Calculated properties

## cubic lithium aluminum hydride (LiAlH₄) (P4̄3m, cubic), (110)-oriented surface, film 11.3 angstroms in thickness
DFT (r2SCAN) results
remark: doubtful: it includes the strain energy of another functional's geometry
E_surf: 0.25 J/m2

## monoclinic ordered Hf₀.₅Ti₀.₅Si₂ (P2/c, monoclinic), (001)-oriented surface, film 6.3 angstroms in thickness
DFT-PBEsol results
workfunction: 4.29 eV

## hexagonal tantalum ditelluride (TaTe₂) (P6₃/mmc, hexagonal), arsenic incorporated on the tellurium sublattice, site fraction 1/16
PBE+D3(BJ) results
remark: doubtful: the cells may differ in a second way, such as a distortion that only some of them made, so their differences needn't come from the stated change
ΔE_sub: 0.58 eV

## orthorhombic Cs₂PdPt₂Se₄ (cesium palladium platinum selenide) (Fmmm, orthorhombic), (110)-oriented surface, film 11.4 angstroms in thickness
rev-vdW-DF2 results
workfunction: 4.14 eV

## rhombohedral ordered Mg₀.₅Cd₀.₅S (R3̄m, rhombohedral), neutral sulfur vacancy, 28-atom host supercell, chemical potentials taken from the elemental phases
PET-OMat-S (machine-learned potential) results
formation energy: 2.42 eV

## orthorhombic VCu₃Se₂S₂ (Cmm2, orthorhombic)
DFT-PBE results
calculated bandgap: 0.90 eV

## rhombohedral Zr₃Si₃N₈ (R3, rhombohedral), neutral silicon vacancy, 28-atom host supercell, chemical potentials taken from the elemental phases
DFT-PBEsol results
formation energy: 6.68 eV

## orthorhombic CeLaTe₆ (cerium lanthanum telluride) (Amm2, orthorhombic)
PBE+D3 results
remark: doubtful: it includes the strain energy of another functional's geometry
formation enthalpy: -1.01 eV atom⁻¹

## orthorhombic intermetallic Ni₂AlBi (Pmn2₁, orthorhombic), (100)-oriented surface, film 3.9 angstroms in thickness
DFT (LDA) results
workfunction: 4.44 eV

## trigonal W₂MoTaCN₃ (P3m1, trigonal)
DFT-PBE results
electronic density of states near the Fermi level (within about 0.4 eV): 0.315 states/eV per atom
formation energy referenced to the P3m1 phases of TaMo₃CN₃ and TaW₃CN₃: -35.31 meV atom⁻¹

## rhombohedral CdGePAs (R3m, rhombohedral), selenium incorporated on the arsenic sublattice, site fraction 1/7
DFT (LDA) results
electronic density of states near the Fermi level (within about 0.4 eV): 0.345 states/eV per atom

## Cd2SeTe (P3m1)
MACE-MPA-0 (machine-learned potential) results
formation enthalpy: -0.55 eV atom⁻¹

## 1T-titanium diselenide, zirconium incorporated on the titanium sublattice, site fraction 1/9
r2SCAN+D3(BJ) results
electronic density of states near the Fermi level (within about 0.4 eV): 0.264 states/eV per atom

## hexagonal VBC (P6̄m2, hexagonal), (112̄0)-oriented surface, film 5.5 angstroms in thickness
DFT (LDA) results
average nearest-neighbor distance: 1.781 Å
z_max − z_min of the slab's atomic positions: 4.261 Å
minimum distance between any two atoms: 1.537 Å

## GaP (R-3m), neutral Ga vacancy, 28-atom cell, P-rich
PET-MAD-S 1.6 (machine-learned potential) results
formation energy: 2.03 eV

## body-centered cubic tungsten, (110)-oriented surface, film 8.9 angstroms in thickness
DFT-PBE results
electronic density of states near the Fermi level (within about 0.2 eV): 0.730 states/eV per atom

## Al4N2SbP (Pm)
DFT-PBEsol results
electronic density of states near the Fermi level (within about 0.4 eV): 0.130 states/eV per atom

## rhombohedral GaAlO₃ (gallium aluminum oxide) (R32, rhombohedral), nitrogen incorporated on the oxygen sublattice (site 1 of 2), site fraction 1/24
PBE+D3 results
calculated largest Eg near the Fermi energy: 2.559 eV
calculated HOMO-LUMO gap: 1.020 eV
measured: GaAlO3 (alloy, R-3c): band gap 6.45 eV (film, XPS energy-loss onset)

## triclinic SnSiGe₂O₈ (P1̄, triclinic)
MACE-MPA-0+D3(BJ) (machine-learned potential) results
formation enthalpy: -1.97 eV atom⁻¹

## rocksalt zirconium carbide (Fm3̄m, cubic), oxygen incorporated on the carbon sublattice, site fraction 1/16
DFT-PBEsol results
a-axis lattice constant: 4.662 Å
average nearest-neighbor distance at the 6-coordinate dopant site: 2.369 Å
relative change in volume per atom: -0.357 %

## orthorhombic GaTeCl (Pnnm, orthorhombic), freestanding sheet, 2-layer
r2SCAN+D3(BJ) results
average nearest-neighbor distance: 2.330 Å
height difference Δz between the highest and lowest atoms: 12.49 Å
mean interlayer spacing ⟨d⟩: 7.275 Å

## monoclinic HgZn₅Se₆ (mercury zinc selenide) (Pm, monoclinic), neutral selenium vacancy (site 2 of 6), 24-atom host supercell, chemical potentials taken from the elemental phases
MACE-MPA-0 (machine-learned potential) results
formation energy: 3.60 eV

## Ga3AlAs3Sb (Cm), (010) surface, 4.1 Å film
rSCAN results
CBM depth below vacuum: 3.71 eV

## alpha-lithium oxide
RPBE results
cell volume per atom: 8.9 Å³/atom
measured: volume 8.22 Å³/atom (diffraction)

## monoclinic ScLuSi₂O₇ (C2, monoclinic), neutral fluorine interstitial defect, 33-atom host supercell, chemical potentials taken from the elemental phases
DFT-PBE results
formation energy: -0.08 eV

## orthorhombic HfTaSi (hafnium tantalum silicide) (Pnma, orthorhombic)
PET-MAD-S 1.6 (machine-learned potential) results
modulus of rigidity (Hill average): 100.8 GPa
Young's modulus E in the Hill approximation: 247.1 GPa
νH: 0.226
isotropic aggregate VP: 4.808 km/s
shear sound speed (polycrystalline): 2.861 km/s
Debye temperature (elastic): 363.8 K

## monoclinic CuCrBr₄ (copper chromium bromide) (P2/m, monoclinic), freestanding sheet, 1L
rVV10 results
workfunction: 5.17 eV

## monoclinic AgNaGeS₃ (P2₁, monoclinic)
DFT (r2SCAN) results
D_calc: 3.507 g cm⁻³
average nearest-neighbor distance: 2.337 Å
a-axis lattice constant: 7.181 Å
cell length b: 6.243 Å
cell parameter along the c axis: 7.217 Å
β (conventional cell): 118.7 °

## tetragonal AuNa₅O₂S (P4/mmm, tetragonal), lead incorporated on the gold sublattice, site fraction 1/4
PBE0@PBE results
remark: doubtful
calculated largest Eg near the Fermi energy: 1.744 eV

## zinc-blende GaAs (F-43m), (110) surface, 8.2 Å film
WC results
calculated bandgap: 1.08 eV
measured: bulk GaAs (zincblende, F-43m): band gap 1.4 eV

## fcc copper, (110)-oriented surface, film 6.3 angstroms in thickness
DFT (LDA) results
remark: doubtful
electronic density of states near the Fermi level (within about 0.2 eV): 0.282 states/eV per atom

## orthorhombic ZnCd₃Te₂Se₂ (Cmm2, orthorhombic)
SevenNet-0 (machine-learned potential) results
shear sound speed (polycrystalline): 1.510 km/s
Debye temperature (elastic): 160.6 K